Calculated properties

Formula & Space group & System & Method & Remark & Calculated band gap [eV] & experimental value \\
\hline
MoSSe & P$\bar{6}$m2 & -2.4% (0001) biaxial strain, out-of-plane dimension fixed & GW (G0W0@PBE) & doubtful & 1.1 & MoSSe (Janus 1H monolayer, P3m1): optical gap 1.75 eV (monolayer, 77 K, photoluminescence) \\
CsInMo2O8 & P-3m1 & - & HSE06@PBE & - & 6.0 & - \\